Computed values

tetragonal Hf2ZrInC [P4/mmm], fixed Hf2TiInC cell
functional: r²SCAN
calculated band-gap energy: 0.00 eV

rhombohedral SrCdAsI [R-3m], -2% biaxial strain parallel to (0001)
functional: PET-OMat-S+D3(BJ) (machine-learned potential)
energy relative to the unstrained structure: 5.664 meV atom⁻¹
average in-plane stress (σxx + σyy)/2 (tensile > 0): -1.491 GPa

PdCoO2 delafossite, uniaxially strained by +1% along [0001]
functional: HSE
average DOS within approximately ±0.2 eV of the Fermi level: 0.079 states/eV per atom
energy relative to the unstrained structure: 1.806 meV atom⁻¹
σ_uniaxial (tensile > 0): 5.684 GPa

AsP5 [Cm]
functional: r2SCAN+D3(BJ)
lowest q = 0 optical phonon frequency ν_opt (minus sign if imaginary): 88.07 cm^-1
direction-averaged lattice contribution to the thermal conductivity at room temperature: 22.08 W/mK
κl,avg (300 K, no isotope scattering): 22.08 W/mK

delafossite LaCuO2, uniaxially strained by +2% along [11-20]
functional: MS1
mean atomic volume: 18.3 Å^3/atom
experiment: unstrained LaCuO2 (R-3m): volume 18.10 Å³/atom (diffraction)

tetragonal ZnSc2SnN4 [I-4], fixed ZnAl2SnN4 cell
functional: DFT-LDA
calculated Eg (direct): 3.014 eV

rhombohedral HgPb3Se3Te [R3m], at a pressure of 6 GPa
functional: GFN1-xTB (tight binding)
lowest q = 0 optical phonon frequency ν_opt (minus sign if imaginary): 22.32 cm^-1

CoPtSi4 [P4/mmm], at 12 GPa
functional: LAK
average DOS within approximately ±0.2 eV of the Fermi level: 0.208 states/eV per atom

rhombohedral CsCO3 [R-3c]
functional: SevenNet-l3i5 (machine-learned potential)
VRH shear modulus G: 3.01 GPa
E_Hill: 8.40 GPa
elastic stiffness coefficient c11: 25.86 GPa
elastic stiffness coefficient c12: 15.60 GPa
elastic stiffness coefficient c13: 11.83 GPa
elastic stiffness coefficient c33: 11.06 GPa

L12 Pt3Pb [Pm-3m]
functional: HISS+SOC
calculated band-gap energy: 0.00 eV

orthorhombic BaAl2Se2Te2 [Cccm], uniaxially strained by -2% along [100]
functional: r²SCAN
remark: without LO-TO splitting
highest phonon wavenumber at q = 0 (without LO–TO splitting): 409 cm^-1

scheelite-type LuVO4 [I41/a], at 10 GPa
functional: HSE12s
mean atomic volume: 10.7 Å^3/atom
experiment: LuVO4 (I41/amd) at ambient pressure: volume 12.80 Å³/atom (298 K, diffraction)

orthorhombic CaFeCoSiP [Imm2]
functional: OFR2
mean atomic volume: 14.2 Å^3/atom

rhombohedral Ga3AlAs3Sb [R3m], shear strain of +2.4% between the [0001] and [1-100] directions
functional: r2SCANh
calculated band-gap energy: 0.78 eV

orthorhombic VClBr3 [Pmn21], at a pressure of 4 GPa
functional: HSE06+D3(BJ)
calculated band-gap energy: 1.75 eV

trigonal KRb3Tl4S4 [P3m1]
functional: DFT-LDA
harmonic mean of the directional hole effective masses: 0.941 m_0
mixing energy relative to RbTlS and KTlS in the P3m1 structure: 0.610 meV atom⁻¹

monoclinic Pb2CdO2ICl [Cm]
functional: r2SCAN+rVV10
mass per unit volume: 7.241 g/cc
average nearest-neighbor distance ⟨dNN⟩: 2.411 Å
lattice constant a: 12.41 Å
unit-cell edge length b: 3.921 Å
lattice constant c: 8.167 Å
lattice angle β of the conventional cell: 123.7 °

trigonal NiTiAl2 [P3m1]
functional: GGA-PBEsol
orientationally averaged ρλ figure of merit: 19.60 10⁻¹⁶ Ω m²
ab-plane ρ × λ: 23.82 10⁻¹⁶ Ω m²
ρλ figure of merit for c-axis transport: 14.47 10⁻¹⁶ Ω m²
VRH Poisson's ratio: 0.376
aggregate compressional wave velocity VP: 5.871 km s⁻¹
S-wave velocity of the polycrystalline material: 2.617 km s⁻¹

TiMo2Nb3C3 [R3]
functional: r2SCAN+SOC
mean atomic volume: 13.3 Å^3/atom

tetragonal YZnAsO [P4/nmm]
functional: r²SCAN
remark: without LO-TO splitting
highest phonon wavenumber at q = 0 (without LO–TO splitting): 507 cm^-1

CaHgI2 [R-3m]
functional: GGA-PBEsol
mean atomic volume: 40.0 Å^3/atom

Ca2PtAu [Amm2]
functional: HSE
remark: without LO-TO splitting
highest phonon wavenumber at q = 0 (without LO–TO splitting): 205 cm^-1

orthorhombic TaPd2 [Cmcm], +1.6% biaxial strain parallel to (001)
functional: r2SCAN-L
average DOS within approximately ±0.2 eV of the Fermi level: 0.590 states/eV per atom

ZnHg3Te4 [Amm2]
functional: r²SCAN
mean atomic volume: 33.7 Å^3/atom

tetragonal Cu2NiCo [P4/mmm]
functional: HSE
calculated band-gap energy: 0.00 eV

TiZrSnC [P63mc]
functional: MACE-MPA-0 (machine-learned potential)
mean atomic volume: 16.5 Å^3/atom

rhombohedral PtNi3Se6 [R3]
functional: r²SCAN
E_form: -0.30 eV per atom

monoclinic In2AlSb3 [Cm]
functional: AM05
remark: doubtful: it includes the strain energy of another functional's geometry
E_form: -0.08 eV per atom

tetragonal Cs2GeF2Cl4 [I4/mmm], +1% biaxial strain parallel to (001)
functional: GGA-PBEsol
energy relative to the unstrained structure: 0.231 meV atom⁻¹
average in-plane stress (σxx + σyy)/2 (tensile > 0): 0.130 GPa

Mn2IrGe [P4/mmm]
functional: HSE
bulk modulus B0: 137 GPa

tetragonal B5N2P2As [I-4m2], uniaxially strained by -2% along [001]
functional: HSE
lattice constant a: 3.003 Å
lattice constant c: 20.84 Å
mass per unit volume: 3.871 g/cc
average nearest-neighbor distance ⟨dNN⟩: 1.788 Å
shortest center-to-vertex distance in the As coordination polyhedron: 1.964 Å
longest As bond length in the first coordination shell: 1.964 Å

orthorhombic Hg2ZnSeTe2 [Imm2]
functional: HSE
conduction-band effective mass: 0.04 m_0